rhombohedral Sn2SSe3 [R-3m]
functional: HSE06+D3
atomic volume: 26 Å^3/atom

orthorhombic Zr3TiFe2As3 [Amm2]
functional: PET-OMat-S (machine-learned potential)
atomic volume: 17 Å^3/atom

orthorhombic TiTaW2 [Imm2]
functional: PET-OMat-S (machine-learned potential)
atomic volume: 17 Å^3/atom

rhombohedral CdZnSe2 [R3m]
functional: MACE-MPA-0 (machine-learned potential)
atomic volume: 27 Å^3/atom

hexagonal Ti2NiAl3 [P6_3/mmc]
functional: HISS
remark: doubtful
atomic volume: 15 Å^3/atom

PdPb2 [I4/mcm]
functional: r²SCAN
atomic volume: 24 Å^3/atom
experimental value: volume 22.95 Å³/atom (diffraction)

monoclinic RbZnI3 [C2/m]
functional: HSE
atomic volume: 45 Å^3/atom

orthorhombic TaNb3Ru6 [Amm2]
functional: GGA-PBEsol
atomic volume: 15 Å^3/atom

triclinic B4TeSe3S4 [P1]
functional: HSE06+D3
atomic volume: 26 Å^3/atom

rhombohedral HfTi3C2N2 [R3m]
functional: MACE-MPA-0 (machine-learned potential)
atomic volume: 11 Å^3/atom

cubic PtAsN [P2_13]
functional: GGA-PBEsol
atomic volume: 13 Å^3/atom

tetragonal MoCo3Al2 [P4/mmm]
functional: MACE-MPA-0 (machine-learned potential)
atomic volume: 12 Å^3/atom

rhombohedral Sb3Te2 [R-3m]
functional: r²SCAN
atomic volume: 32 Å^3/atom

Ti2MoNi [P4/mmm]
functional: rev-vdW-DF2
atomic volume: 14 Å^3/atom

tetragonal VW2 [I4/mmm]
functional: PET-OMat-S (machine-learned potential)
atomic volume: 15 Å^3/atom

rhombohedral ZrAuCu3Ni [R3m]
functional: GGA-PBEsol
atomic volume: 13 Å^3/atom

triclinic K3ScH4F2 [P-1]
functional: PET-MAD-S 1.6 (machine-learned potential)
atomic volume: 18 Å^3/atom

YAgAl4Ge2 [R-3m]
functional: r²SCAN
atomic volume: 20 Å^3/atom

Mo6CuPt [Pm-3]
functional: GGA-PBEsol
atomic volume: 15 Å^3/atom

monoclinic La2Ir2ZnPd [C2/m]
functional: GGA-PBEsol
atomic volume: 19 Å^3/atom

rhombohedral In2Al3P4Sb [R3m]
functional: r²SCAN
atomic volume: 24 Å^3/atom

Sr2GeF8 [C2/m]
functional: PET-MAD-S 1.6 (machine-learned potential)
atomic volume: 15 Å^3/atom

AgZnGa [P3m1]
functional: PET-OMat-S (machine-learned potential)
atomic volume: 17 Å^3/atom

tetragonal CeIr2Sn2 [P4/nmm]
functional: GGA-PBEsol
atomic volume: 21 Å^3/atom
experimental value: volume 20.33 Å³/atom (diffraction)

tetragonal Ta2Co2Al [P4/mbm]
functional: SevenNet-0 (machine-learned potential)
atomic volume: 15 Å^3/atom

monoclinic Ca2LaInSeS3 [Pm]
functional: r2SCAN0
atomic volume: 26 Å^3/atom

LaAu2ZnAl2 [P-3m1]
functional: GGA-PBEsol
atomic volume: 20 Å^3/atom

orthorhombic Cs3AgF4 [Immm]
functional: SevenNet-0 (machine-learned potential)
atomic volume: 26 Å^3/atom

triclinic Hf5ZrB3N2 [P1]
functional: r²SCAN
atomic volume: 14 Å^3/atom

Mg2C3 [Pnnm]
functional: PET-OMat-S (machine-learned potential)
atomic volume: 13 Å^3/atom

orthorhombic YbVO3 [Pnma]
functional: PET-OMat-S (machine-learned potential)
atomic volume: 11 Å^3/atom
experimental value: volume 10.99 Å³/atom (diffraction)

monoclinic Ta4Se7S [Pm]
functional: r2SCAN+D3(BJ)
atomic volume: 22 Å^3/atom